First-principles data

| crystal | symmetry | system | theory | result | experiment |
|---|---|---|---|---|---|
| Tl₆VNbO₈ | Amm2, No. 38 | -0.8% biaxial strain in the (001) plane | PBE | a-axis length 11.04 Å; b lattice parameter 8.376 Å; c lattice constant 7.509 Å; D_calc 7.168 g/cm³; mean nearest-neighbour distance 2.090 Å; shortest center-to-vertex distance in the Tl coordination polyhedron 2.488 Å | - |
| Au₂O₃ | Fdd2, No. 43 | - | PBEsol | a-axis length 10.47 Å; b lattice parameter 12.81 Å; c lattice constant 3.910 Å; D_calc 11.19 g/cm³; mean nearest-neighbour distance 1.979 Å | a = 10.52, b = 12.827, c = 3.838 Å (diffraction, on the paper's own axes), density = 10.61 g/cm³ |